{"compound": "In3Al2N2As3", "space_group": "#160", "method": "MACE-MPA-0 (machine-learned potential)", "volume [Å³/atom]": 21.3}
{"compound": "zinc-blende InN", "system": "+2.4% uniaxial strain along [111]", "method": "r²SCAN", "volume [Å³/atom]": 15.9, "experiment": "unstrained InN (P63mc): volume = 15.39 Å³/atom (diffraction)"}
{"compound": "FeAl", "space_group": "#63", "method": "r²SCAN", "volume [Å³/atom]": 13.0, "experiment": "FeAl (Pm-3m): volume = 12.32 Å³/atom (diffraction)"}
{"compound": "Sn2GePb2", "space_group": "#166", "method": "HSE", "volume [Å³/atom]": 35.1}
{"compound": "Ta2Nb7", "space_group": "C2/m", "method": "GGA-PBEsol", "volume [Å³/atom]": 17.6}
{"compound": "RhPtAl2", "space_group": "#139", "method": "r2SCAN+SOC", "volume [Å³/atom]": 13.8}
{"compound": "Rb2CaCl4", "space_group": "#139", "method": "PET-MAD-S 1.6 (machine-learned potential)", "volume [Å³/atom]": 33.5}
{"compound": "Mo3SnS7Se", "space_group": "#156", "method": "GFN1-xTB (tight binding)", "remark": "doubtful: it relaxed to a cell whose proportions differ from the given one's by over 8%", "volume [Å³/atom]": 17.7}